BaIr2P2 (C2/c)
functional: HSE06
calculated energy band gap: 0.00 eV

trigonal ScAl7P8 (P3m1)
functional: r²SCAN+rVV10
calculated energy band gap: 2.10 eV

rhombohedral Gd12Mg3Al10Si6O48 (R-3)
functional: HSE06
calculated energy band gap: 5.46 eV

rhombohedral Cd7Te6S (R3m)
functional: r²SCAN
calculated energy band gap: 0.80 eV

monoclinic tungsten sulfide selenide (WSeS) (Pm)
functional: HSE06
calculated energy band gap: 1.46 eV
observed: WSeS (P3m1): optical gap 1.84 eV (film, 1 layer, photoluminescence band centre)

Dy3InSe6 (Pnnm)
functional: r²SCAN
remark: 4f levels left out
calculated energy band gap: 1.04 eV

MnW6O12 (R-3)
functional: HSE06
calculated energy band gap: 1.89 eV

La3O3(O2)2 (Cm)
functional: HSE06
calculated energy band gap: 1.84 eV

triclinic Lu8O11 (P1)
functional: HSE06
calculated energy band gap: 1.31 eV

trigonal ordered Sr2Ca3O13P3 (P3)
functional: HSE06
calculated energy band gap: 4.69 eV

monoclinic GeMoSi2Te3O2F16 (C2)
functional: DD-r²SCANH with spin-orbit coupling
calculated energy band gap: 3.74 eV

triclinic NaPb14GdTe24 (P1)
functional: HSE06
calculated energy band gap: 0.86 eV

rhombohedral Li6Tl2TiO6 (R-3)
functional: PBEsol
calculated energy band gap: 1.83 eV

Y2Ti3O7S2 (Amm2)
functional: HSE06
calculated energy band gap: 1.79 eV

cubic Ba2AgP (Fm-3m)
functional: HSE06
calculated energy band gap: 0.61 eV

monoclinic PdPtF8 (C2)
functional: HSE06
calculated energy band gap: 2.33 eV

monoclinic Ag2HgSnTeS3 (Cm)
functional: HSE06
calculated energy band gap: 0.66 eV

orthorhombic Sb2SiO5 (Cmc21)
functional: HSEsol
calculated energy band gap: 4.63 eV

triclinic Cs12Zn5GeSe12 (P1)
functional: HSE06
calculated energy band gap: 2.86 eV

trigonal TiV4MoO9 (P-3)
functional: HSE06
calculated energy band gap: 1.56 eV

Pt3In2P2 (R-3m)
functional: HSE06
calculated energy band gap: 0.00 eV

cubic K2Sn2O3
functional: HSE06
calculated energy band gap: 1.85 eV

monoclinic ordered Hg0.5Cd0.5P2 (P21/c), start: r²SCAN
functional: GW (G0W0@r²SCAN)
calculated energy band gap: 1.08 eV

tetragonal ScAlP2 (I-42d)
functional: HSE06+D3
calculated energy band gap: 2.00 eV

orthorhombic Cs3W2Si2N8 (Pmm2)
functional: r²SCAN
calculated energy band gap: 0.00 eV

diopside (CaMgSi2O6) (C2/c)
functional: HSE06
calculated energy band gap: 7.08 eV

tetragonal NaHf2Ta2Al13Si (P4/nmm)
functional: r²SCAN
calculated energy band gap: 0.00 eV

rhombohedral Hf3Hg2C2 (R-3m)
functional: SCAN
calculated energy band gap: 0.00 eV

triclinic Ni3CrO4(SeO4)2 (P-1)
functional: r²SCAN+rVV10
calculated energy band gap: 1.87 eV

orthorhombic Ba2MnO3 (Pnma)
functional: r²SCAN
calculated energy band gap: 1.94 eV

cubic Na6Sn2(BO3)4(SO4) (Fd-3)
functional: HSE06
calculated energy band gap: 5.55 eV

rhombohedral NaGaSiO4 (R3)
functional: HSE06
calculated energy band gap: 5.92 eV